HSEsol predicts that TaPt2 in Immm, #71 has an atomic volume of 15.4 A^3/atom. When TaPt2 (Cmcm) is measured, the volume is 15.90 Å³/atom (diffraction).